How well do first-principles methods describe C4H10CdN6OS2 (P2/c)?

Volume. Calculations give 11.19 Å³/atom with r2SCAN+rVV10. Measurements give 11.93 Å³/atom (294 K, diffraction).